| Formula | Space group | Case | Functional | Remark | Result | experimental value |
|---|---|---|---|---|---|---|
| the gas-phase ion-pair formation e⁻ + SbOF → SbO⁺ + F⁻ + e⁻ | - | - | CCSD(T)//ωB97X-D3(BJ) | not checked against measurements | reaction threshold energy from thermochemistry at 0 K 9.35 eV | - |
| Ga2O3 in the amorphous state | - | O atom (bonded to 3 Ga; 3.34 Å from the defect) at an O vacancy (charge 0; the missing O was bonded to 3 Ga; nearest metals Ga at 1.3 Å, Ga at 1.7 Å, Ga at 2.4 Å, Ga at 3.3 Å and Ga at 3.7 Å) | DFT (r2SCAN) | such values missed their lab check; a learned potential made the glass | ¹⁷O quadrupole coupling C_Q (eQV_zz/h) 5.63 MHz; EFG tensor asymmetry 0.80 | - |
| SiH(NMe2)3 adsorbed on Ge(100)-(2×1), with one Cl on each dimer atom | - | not dissociated, surface concentration 0.78E14 cm-2 | r²SCAN+rVV10 | not checked against measurements; the gap nearly closes, so it's sensitive to the cell and method | E_ads (negative for stable adsorption) -0.51 eV | - |
| O vacancy near the interface in HfO2/SiO2/Si(001) | - | 0.2 Å into the Si from interface 4, the lower (001) face of Si against SiO2, at a site bonded to 2 Si | hybrid DFT (HSE06) | one site in one model; one charge is only metastable; this method missed its lab check | 0/-1 trap level above the silicon valence band edge 2.64 eV; CTL (0/-1) depth below the Si CBM -1.51 eV; ε(0/-1) − E_VBM, a-HfO2 5.85 eV; depth of the (0/-1) defect level below the conduction band edge of amorphous HfO2 -0.30 eV; ε(0/-1) − E_VBM, a-SiO2 6.41 eV; depth of the (0/-1) defect level below the conduction band edge of amorphous SiO2 1.06 eV | - |
| gas-phase dissociative electron attachment e⁻ + Rh(MeCp)(C4H6) → Rh(MeCp)⁻ + 1,3-C4H6 | - | ligand: butadiene | PBE0-D3(BJ)//ωB97X-D3(BJ) | not checked against measurements | reaction threshold energy from thermochemistry at 0 K 2.73 eV | - |
| Zn+Ti co-substituted rocksalt GaN (cation-site fractions: 25% Zn, 25% Ti) | - | fully relaxed Ga24Zn12Ti12N48 supercell, one special quasi-random structure | r²SCAN+rVV10 | - | effective coordination number of Ga 5.9; mean interatomic distance from Ga to its bonded neighbors 2.105 Å; effective coordination number of Ti 5.4; mean interatomic distance from Ti to its bonded neighbors 2.062 Å; effective coordination number of Zn 5.9; mean interatomic distance from Zn to its bonded neighbors 2.185 Å | - |
| ScRhSi2 | Pnma | axes b < a < c | DFT (r2SCAN) | - | cell length a 6.309 Å; length of lattice vector b 4.023 Å; cell parameter along the c axis 9.522 Å | a = 6.292, b = 4.025, c = 9.517 Å (diffraction, on the paper's own axes) |
| amorphous Si3N4 with 4.3 NH2 and 4.3 NH per nm² | - | reaction N-H* + Ru(EtCp)2 → N-Ru(EtCp)* + EtCpH (Ru(EtCp)2 = bis(ethylcyclopentadienyl)ruthenium) at a full inhibitor layer of butylamine (bound by BuNH2 → C4H11N*; 1.7 per nm²), less one molecule per cell,, 1.16 nm² cell, gas at 10 Pa | transition-state theory on rev-vdW-DF2//r²SCAN+rVV10 | not checked against measurements; an unconfirmed saddle; its edge-sharing tetrahedra may be unusually reactive; one patch of a glass that a learned potential made; the separated products may be too high; the slab has a lower form; with estimated vibrations | log10 of the net rate per site in s⁻¹ at 150 °C, for this reaction in the absence of competing ones -20.9; log10 of the net rate per site in s⁻¹ at 250 °C, for this reaction in the absence of competing ones -17.2; log10 of the net rate per site in s⁻¹ at 350 °C, for this reaction in the absence of competing ones -14.6 | - |
| the B20 CoSi(001) / 7 atomic planes of N-terminated rock-salt TiN(111) / B20 CoSi(001) junction | - | listed from the bottom up, matched at 5:12:5 surface cells, strained by up to 2.4%, each crystal's close-packed rows turned from the last one's by 7° then 7° | DFT (r2SCAN) | an idealized interface | area-normalized net Bader charge of the bottom CoSi slab 7.8 e/nm²; net charge per unit area of the TiN from Bader analysis -15.6 e/nm²; Q_Bader/A of the upper CoSi 7.8 e/nm² | - |
| the reaction CHCHCHCCH* → CHCCHCHC* + H* on Ru(10-11) | - | - | RPBE//rev-vdW-DF2 | not checked against measurements | reaction energy for separately adsorbed reactants and products -0.41 eV | - |
| a free-standing (101) film of 5 cation layers cut from tetragonal (P42/nmc) Hf0.5Zr0.5O2 | - | indexed on a 3.6 × 3.6 × 5.2 Å cell, Hf and Zr in alternate planes, with 2 H2O taken up on each face per 45 Å² cell | r²SCAN on r²SCAN+rVV10 geometries | not checked against measurements; it may have no barrier to the lower form; sensitive to the arrangement of H; only metastable | absolute difference in E_vac between the top and bottom surfaces 0.42 eV | - |
| cubic aluminium arsenide | - | diffusion of interstitial chlorine, path: the lowest for long-range travel, charge +1 | DFT (r2SCAN) | not checked against measurements | diffusion energy barrier 1.27 eV; migration volume (positive if pressure raises the barrier) 3.2 Å³; lowest slope of migration energy vs. tensile biaxial strain in the (001) plane among hop orientations -50 meV/%; biaxial strain sensitivity of the activation energy for migration, (001) plane, tension positive, signed maximum over orientations 52 meV/%; lowest (signed) strain coefficient of the migration energy among orientations, under uniaxial tension along [110] -25 meV/%; maximum strain derivative of the migration barrier over orientations, uniaxial stress along [110] (tensile strain positive) 28 meV/% | - |
| half-Heusler MgCuSb | F-43m | - | DFT (PBEsol) | - | cell length a 6.162 Å | a = 6.152 Å (cubic fluorite-like) |
| Cu2Cd Laves phase | P63/mmc | r2SCAN structure | r²SCAN + spin-orbit coupling + Boltzmann transport with a constant mean free path | the same calculation in r2SCAN missed its lab check | 295 K ordinary Hall coeff. (low field, B along a, − for electrons, + for holes) -0.572 ×10⁻¹⁰ m³/C; ordinary Hall resistivity per unit field ρ_H/B at 295 K for weak B along c (negative for electron-like conduction) -0.771 ×10⁻¹⁰ m³/C; low-field ordinary Hall constant at 295 K, averaged over field directions (positive if hole-like) -0.638 ×10⁻¹⁰ m³/C | - |
| In-Ga-Zn oxide (amorphous, 1:1:2 metal atomic ratio) | - | Zn atom (neighbours O at 2.02, 2.06, 2.11 and 2.16 Å; H at 1.76 Å; nearest metal In at 2.98 Å; 1.76 Å from the defect) at an O vacancy holding two H (charge +1; as two H on metals; the missing O was bonded to 1 In and 3 Zn; nearest metals Zn at 1.8 Å, Zn at 2.1 Å, In at 2.1 Å, Zn at 2.6 Å and Zn at 3.5 Å) | HSE06 on r²SCAN geometries | a learned potential made the glass; the isotropic part lacks core polarization; this form is never the stable one in HSE06 | A_iso(⁶⁷Zn) 8.4 MHz; ⁶⁷Zn hyperfine tensor eigenvalue closest to zero 1.0 MHz; intermediate-magnitude principal value of the ⁶⁷Zn hyperfine tensor 4.6 MHz; principal ⁶⁷Zn HFCC (largest in magnitude) 19.7 MHz | - |
| zinc blende Si0.5Ge0.5 | - | cadmium at the silicon position, ordered compound, not a random alloy, M_tot(q = 0) = 2 μB, M_tot(q = -1) = 1 μB | HSE06 + one-dimensional multiphonon theory | the spin is unsure; from an extrapolated curve; other routes probably dominate; such values missed their lab check badly, and real capture can be far faster | hole capture cross-section σ_p at 300 K via direct multiphonon emission, defect charge q = -1 before capture 1.6e-15 cm²; hole capture cross-section σ_p at 150 K via direct multiphonon emission, defect charge q = -1 before capture 2.7e-16 cm²; hole capture cross-section σ_p at 450 K via direct multiphonon emission, defect charge q = -1 before capture 4.6e-15 cm²; direct multiphonon hole capture coefficient at 300 K for the defect in charge state -1 2.8e-08 cm³/s; local Arrhenius activation energy of the cross-section for capturing a hole at charge -1, near 300 K 0.07 eV | - |
| Ag (metallic silver) | Fm-3m, no. 225 | free-standing 0.55 nm diameter [110] nanowire, periodic cell of 4 atoms, current parallel to the wire, at 300 K | PBEsol on rescaled r²SCAN geometries | not checked against measurements | ballistic conductance G_b 3.00 G₀; ballistic electrical conductance divided by cross-section area 1.00 ×10¹⁵ S/m²; ballistic conductance per unit area relative to bulk 1.08; bulk-normalized conductivity (CRTA, same τ as bulk) 1.06 | - |
| unsupported (100) nanosheet comprising 6 cationic layers of m-HfO2 (P21/c) | - | 2 H2O(ads) per side per cell, cell area 27 Å² | r²SCAN+rVV10 | not checked against measurements | surface stress component parallel to the 5.18 Å lattice vector (positive = tensile) 0.40 N/m; surface stress perpendicular to the 5.18 Å cell edge (tensile positive) -0.76 N/m; surface shear stress magnitude along the 5.18 Å cell vector 0.00 N/m | - |
| one Ru atom in Pd(111) (substitutional site, top surface layer) | - | - | BEEF-vdW on rescaled rev-vdW-DF2 geometries | the same calculation in rev-vdW-DF2 missed its lab check on pure metals; magnetic, but relaxed without spin | substitution energy of Ru for Pd relative to bulk Ru and bulk Pd 1.05 eV; seg. energy (ref. like site at depth 4.5 Å, negative favors this site) 0.45 eV | - |
| the reaction CH3N(CH2)CH2CH2N(CH3)CH3* → CH3N(CH3)CH2CH2NCH3* + CH2* on Si-terminated CoSi2(111) | - | - | rev-vdW-DF2 | - | C-N bond length in the transition state (breaking bond) 2.10 Å; transition-state imaginary-mode wavenumber with immobile slab atoms, sign dropped 335 cm^-1; net Bader charge on the adsorbate in the activated complex -0.82 e; ZPE difference between transition state and initial state -0.10 eV | - |
| the reaction cyclo[CH2CH2CH2CH2CH2CH2CH2CH2]* → cyclo[CH2CH2CH2CH2CH2CH2CH2CH]* + H* on Ir(111) | - | - | RPBE//rev-vdW-DF2 | the reactant is unbound in this method, so this means little | activation energy from the adsorbed reactant 0.89 eV | - |
| amorphous In-Zn oxide (In:Zn = 1:3) | - | O atom (bonded to 2 In and 2 Zn; 3.48 Å from the defect) at an O vacancy holding one H (charge -1; as H on metal; the missing O was bonded to 2 In and 2 Zn; nearest metals Zn at 1.8 Å, In at 2.0 Å, In at 2.3 Å, Zn at 2.4 Å and Zn at 3.3 Å) | DFT (r2SCAN) | not checked against measurements; a learned potential made the glass; it may ionize in a larger cell; metals trap two of the electrons, and in HSE06 such forms are almost never as stable as charge +1; without the cell's charged background, about 0.2 eV higher per unit of positive charge; with the core hole its sign may differ | initial-state O 1s binding energy relative to the average for oxygen in the defect-free film -0.08 eV; initial-state O 1s core-level shift (CLS) from the same atom's binding energy in the pristine structure -0.46 eV | - |
| 4H-SiC(0001), with one H on each top Si atom, after adsorbing 3.1 HCl per nm² | - | removal of one surface atom as SiH2Cl(g), 0.98 nm² cell | rev-vdW-DF2//r²SCAN+rVV10 | not checked against measurements; a rebuilt layer, which a real surface needn't reach; an upper bound; on the hexagonally stacked one of this polytype's two terraces | removal energy at the easiest site found, with any ligands taken from the surface 2.93 eV | - |
| B–H bond scission of BH* to B* + H* over Rh(211) | - | - | RPBE//rev-vdW-DF2 | no saddle was found on the path | forward barrier on the proposed reaction coordinate, measured from the adsorbed reactant 0.00 eV | - |